First-principles data

[PBE+D3] wurtzite ZnS (P63mc), at 2.5 GPa: conduction-band effective mass = 0.18 m_e; vs observed: ZnS (P63mc) at ambient pressure: electron mass 0.28 m_e (experimental value quoted from Madelung's 1992 compilation)
[rVV10] Cu2Al3 (P-3m1), -1% biaxial strain in the (0001) plane: density of states N(E) averaged over approximately E_F ± 0.2 eV = 0.278 states/eV per atom, total energy per atom referenced to zero strain = 2.372 meV atom⁻¹, average in-plane stress (σ_xx + σ_yy)/2 (tensile > 0) = -2.421 GPa
[r2SCAN] Cu₂AgIr (P3m1): enthalpy of formation = 0.18 eV/atom
[PBEsol] calcite calcium carbonate: frequency of the lowest Γ-point optical mode (negative values denote imaginary frequencies) = 98.33 cm-1, directionally averaged lattice thermal conductivity κ_L at 300 K = 3.051 W/m-K, lattice thermal conductivity perpendicular to the c axis at 300 K = 3.047 W/m-K, lattice thermal conductivity κ_L along c at 300 K = 3.059 W/m-K, directionally averaged lattice thermal conductivity at 300 K without isotope scattering = 3.059 W/m-K; vs observed: thermal conductivity 3.4 W/(m K) (calcite, 295 K), thermal conductivity 4.51 W/(m K) (calcite, single crystal, in the basal plane, 273 K), thermal conductivity 5.52 W/(m K) (along c, 273 K)
[HSE06] ZnTe (F-43m): theoretical energy band gap = 2.28 eV; vs observed: band gap 2.39 eV (2 K)
[LDA] scheelite-type barium molybdate(VI), at a pressure of 3 GPa (remark: doubtful): conduction-band effective mass = 1.59 m_e
[optB88-vdW] Be (P63/mmc), -2.4% uniaxial strain along [0001]: density of states N(E) averaged over approximately E_F ± 0.2 eV = 0.065 states/eV per atom, direction-averaged Drude plasma frequency = 5.968 eV, unscreened plasma energy in the basal plane = 6.354 eV, c-axis unscreened plasma energy = 5.109 eV, direction-averaged ρλ = 17.55 10⁻¹⁶ Ω m², bulk resistivity × MFP, basal plane = 15.94 10⁻¹⁶ Ω m²
[SCAN] rock-salt tantalum(IV) carbide (Fm-3m) (remark: doubtful): density of states N(E) averaged over approximately E_F ± 0.4 eV = 0.299 states/eV per atom
[SevenNet-l3i5 (machine-learned potential)] rock-salt scandium(III) nitride (Fm-3m), (001) in-plane biaxial strain of +2.25%: total energy per atom referenced to zero strain = 13.80 meV atom⁻¹, average in-plane stress (σ_xx + σ_yy)/2 (tensile > 0) = 8.082 GPa
[PBEsol] WTa₂N₃ (P-6): bulk elastic modulus = 335 GPa
[PBE] 2H-SiC (P63mc), at 6 GPa: mean atomic volume = 10.2 Å^3/atom; vs observed: SiC (P63mc) at ambient pressure: volume 10.34 Å³/atom (diffraction)
[PBE] ZrVSi2 (P4/mmm): theoretical energy band gap = 0.00 eV